| Formula | Space group | Case | expt. | Theory | Remark | Result |
|---|---|---|---|---|---|---|
| ordered Sn0.5SiGe1.5N4 | Pm | - | - | PBEsol | - | volume per atom 12.2 A^3/atom |
| ordered In0.5Ga0.25Al0.25Sb0.75As0.25 | Amm2 | - | - | PBE+D3(BJ) | - | E_form -0.11 eV per atom |
| I1 In1 | Cmcm | 2D form, 2-layer stack | - | LDA | - | calculated bandgap 1.68 eV |
| ordered Mg0.5Zn0.5O | P3m1 | Va_Zn^{0}, referenced to the elemental phases, 36 atoms per supercell, biaxial ε_∥ = +2% in (0001) | - | PBE | doubtful: it includes the strain energy of another functional's geometry | formation energy 5.94 eV |
| O8 Ti2 V1 W1 | Cmm2 | Va_Ti^{0} (site 1 of 2), 24 atoms/cell | - | PBE | - | mean density of states in a window of roughly ±0.4 eV centred on E_F 0.242 states/eV per atom; spin polarisation near the Fermi level 59.70 %; M_tot per cell 1.999 μB; largest atomic spin magnetic moment 1.119 μB |
| In1 Na1 Te2 | I4/mcm | (101) surface plane, film thickness 10.8 Å | - | PBE0@PBE | - | conduction band minimum below the vacuum level 3.51 eV |
| La1 Pd2 Zn1 | P6_3/mmc | (10-10) surface plane, film thickness 3.8 Å | - | r²SCAN | - | workfunction 3.19 eV |
| Al1 Ga1 In1 N3 | C2/m | (100) surface plane, film thickness 15.0 Å | - | PBEsol | doubtful: the gap is so narrow that the bands may be crossed or inverted | calculated bandgap 0.08 eV |
| ordered W0.5Mo0.5Si2 | Cmmm | (100) surface plane, film thickness 6.8 Å | - | PBE | - | avg. NN distance r_NN 2.558 Å; film thickness (nucleus to nucleus) 4.604 Å; minimum interatomic distance 2.525 Å |
| Al6 Nb1 Ti1 | C2/m | - | - | PBE | - | mean density of states in a window of roughly ±0.4 eV centred on E_F 0.321 states/eV per atom |
| Mo1 Se1 Te1 | P6_3mc | Cl_Se, doped at 1 in 8, biaxially strained by +1% in the (0001) plane | - | PBE+D3(BJ) | - | lattice parameter along the a axis 3.420 Å; lattice parameter c 13.07 Å; doped-site bond distance d_avg, averaged over the 3 nearest neighbours 2.505 Å; volumetric strain based on volume per atom -0.214 % |
| N5 Sc4 Y1 | C2/m | (100) surface plane, film thickness 14.1 Å | - | PBE | - | ionisation energy 3.81 eV |
| Fe1 Sb4 Ti1 | I422 | (100) surface plane, film thickness 10.0 Å | - | PBE | - | workfunction 4.64 eV |
| 1T-Sc2CCl2 | P-3m1 | sheet, 3 layers | - | rVV10 | - | calculated direct gap E_g,dir 1.121 eV |
| In1 Lu1 Ni1 Zn1 | F-43m | (110) surface plane, film thickness 6.9 Å | - | PBEsol | - | avg. NN distance r_NN 2.664 Å; film thickness (nucleus to nucleus) 5.474 Å; minimum interatomic distance 2.595 Å |
| Ag1 Au4 | Immm | (001) surface plane, film thickness 22.1 Å | - | r2SCAN+D3(BJ) | - | workfunction 4.95 eV |
| C1 Si3 | P3m1 | N_C, 1 out of 9 | - | GFN1-xTB (tight binding) | - | mean density of states in a window of roughly ±0.4 eV centred on E_F 0.212 states/eV per atom |
| LaNiBN | P4/nmm | S substituting for N, 25% S | - | PBEsol | - | lattice parameter along the a axis 3.812 Å; mean separation between the doped site and its nearest neighbour (NN) 1.922 Å; volumetric strain based on volume per atom 6.238 % |
| ordered Ge1.5Si1.5N4 | P-6 | Va_Ge^{0}, 28 atoms/cell | - | MS2 | - | calculated width of the largest electronic gap close to E_F 1.684 eV; calculated E_gap (HOMO-LUMO) 0.639 eV |
| Li2AgPb | - | (110) film, about 9 Å thick, with Mg for the outermost Pb | - | LDA | - | mean density of states in a window of roughly ±0.2 eV centred on E_F 0.355 states/eV per atom |
| Al1 Li4 O6 Ta1 | Amm2 | (010) surface plane, film thickness 15.5 Å | - | LDA | doubtful: it includes the strain energy of another functional's geometry | γ_surf 0.62 J m-2 |
| Ag2 Cu1 In8 Ni1 | P422 | - | - | PBEsol | - | volume per atom 20.1 A^3/atom |
| B20 NiSi | P2_13 | - | NiSi (Pnma): formation enthalpy -86.3 kJ/mol | r²SCAN | - | E_form -0.37 eV per atom |
| Mg2 O3 Zn1 | C2/m | (100) surface plane, film thickness 19.2 Å | - | PBE | - | ionisation energy 5.15 eV |